We ran DFT-PBE on orthorhombic B₂NP (Ima2, no. 46) and found that its density is 3.120 g/cm³, its mean distance to the nearest neighbour is 1.702 Å, its lattice constant a is 5.820 Å, its lattice constant b is 5.886 Å and its lattice constant c is 8.277 Å. We ran rVV10 on PbP (C2/m) and found that its density is 7.090 g/cm³, its mean distance to the nearest neighbour is 2.540 Å, its lattice constant a is 16.32 Å, its lattice constant b is 3.301 Å, its lattice constant c is 13.17 Å and its β of the conventional cell is 109.4 °. When In2AgF3 (P-3m1) is calculated with DFT-PBEsol, the density is 6.372 g/cm³, the mean distance to the nearest neighbour is 2.579 Å, the lattice constant a is 3.959 Å, the lattice constant c is 7.573 Å and the mean distance from the In site to its 6 nearest neighbours is 2.679 Å. When cubic trilithium antimonide is calculated with DFT-PBE, the density is 3.369 g/cm³, the mean distance to the nearest neighbour is 2.837 Å, the lattice constant a is 6.551 Å and the mean distance from the Sb site to its 8 nearest neighbours is 2.837 Å. When it is measured, the density is 3.29 g/cm³ (β) and a = 6.572 Å (β, BiF3 type, low-temperature phase, below 923 K). When orthorhombic LaInO3 (Pnma) is calculated with DFT-PBEsol, the density is 7.192 g/cm³, the mean distance to the nearest neighbour is 2.206 Å, the lattice constant a is 5.946 Å, the lattice constant b is 8.219 Å, the lattice constant c is 5.701 Å and the shortest distance from In to another atom is 2.162 Å. Measurements on it find a = 5.722 Å (orthorhombic perovskite, a, setting, on the paper's own axes). When orthorhombic CoSnH₃ (Cmcm, no. 63) is calculated with DFT-PBE, the density is 5.412 g/cm³, the mean distance to the nearest neighbour is 1.477 Å, the lattice constant a is 3.281 Å, the lattice constant b is 14.13 Å, the lattice constant c is 4.783 Å and the mean distance from the Sn site to its 9 nearest neighbours is 2.638 Å. When trigonal Ge₃Zr₂HfO₉ (P3̄m1, no. 164) is calculated with DFT-PBE, the density is 5.483 g/cm³, the mean distance to the nearest neighbour is 2.085 Å, the lattice constant a is 5.869 Å, the lattice constant c is 7.337 Å and the mean distance from the Ge site to its 12 nearest neighbours is 2.899 Å. We ran rev-vdW-DF2 on orthorhombic ordered Sn₀.₅Ge₀.₅S (Pmn2₁, no. 31) and found that its density is 4.677 g/cm³, its mean distance to the nearest neighbour is 2.556 Å, its lattice constant a is 3.850 Å, its lattice constant b is 10.89 Å, its lattice constant c is 4.325 Å and its mean distance from the S site to its 3 nearest neighbours is 2.575 Å. When trigonal ordered Mg₀.₅Cd₀.₅Se (P3m1, no. 156) (P3m1 site ordering, fraction of unlike pairs = 25%) is calculated with DFT-PBE, the density is 4.314 g/cm³, the mean distance to the nearest neighbour is 2.626 Å, the lattice constant a is 4.319 Å and the lattice constant c is 28.08 Å. When LiInB2C2 (Imm2) is calculated with DFT-PBEsol, the density is 3.977 g/cm³, the mean distance to the nearest neighbour is 1.854 Å, the lattice constant a is 2.781 Å, the lattice constant b is 21.62 Å, the lattice constant c is 4.651 Å and the mean distance from the In site to its 18 nearest neighbours is 3.109 Å. We ran DFT-PBEsol on cubic ordered Cd₀.₅Mg₀.₅Ga₂O₄ (F4̄3m, no. 216) (under biaxial strain of -2% in the (001) plane) and found that its density is 5.940 g/cm³, its mean distance to the nearest neighbour is 1.993 Å, its shortest distance from O to its first shell of neighbours is 1.974 Å, its longest distance from O to its first shell of neighbours is 2.094 Å and its strain normal to the (001) plane is 2.674 %. When Mg6InSn (P4/mmm) is calculated with DFT-PBE, the density is 3.469 g/cm³, the mean distance to the nearest neighbour is 3.172 Å, the lattice constant a is 4.498 Å, the lattice constant c is 8.974 Å and the mean distance from the In site to its 12 nearest neighbours is 3.173 Å. When HfW (P4/mmm) is calculated with DFT-PBEsol, the density is 16.54 g/cm³, the mean distance to the nearest neighbour is 2.792 Å, the lattice constant a is 2.792 Å, the lattice constant c is 4.667 Å and the mean distance from the Hf site to its 12 nearest neighbours is 2.968 Å. When cubic PbLi₃ (Fm3̄m, no. 225) is calculated with DFT-PBEsol, the density is 5.242 g/cm³, the mean distance to the nearest neighbour is 2.863 Å, the lattice constant a is 6.611 Å and the mean distance from the Pb site to its 8 nearest neighbours is 2.863 Å. Measurements on it find a density of 5.06 g/cm³ (β-Li3Bi type, X-ray density, X-ray diffraction) and a = 6.687 Å (β-Li3Bi type, X-ray diffraction). We ran DFT-PBEsol on monoclinic PdCoPt₂Ge₂Si₂ (Pm, no. 6) and found that its density is 10.82 g/cm³, its mean distance to the nearest neighbour is 2.385 Å, its lattice constant a is 5.483 Å, its lattice constant b is 3.511 Å, its lattice constant c is 6.036 Å and its β of the conventional cell is 90.24 °. When orthorhombic HAlO₂ (Pmn2₁, no. 31) is calculated with DFT-r2SCAN, the density is 3.530 g/cm³, the mean distance to the nearest neighbour is 1.359 Å, the lattice constant a is 2.832 Å, the lattice constant b is 4.227 Å, the lattice constant c is 4.715 Å and the mean distance from the Al site to its 6 nearest neighbours is 1.924 Å. In the lab, it shows a density of 3.533 g/cm³ (δ) and a = 2.832, b = 4.224, c = 4.713 Å (diffraction, on the paper's own axes).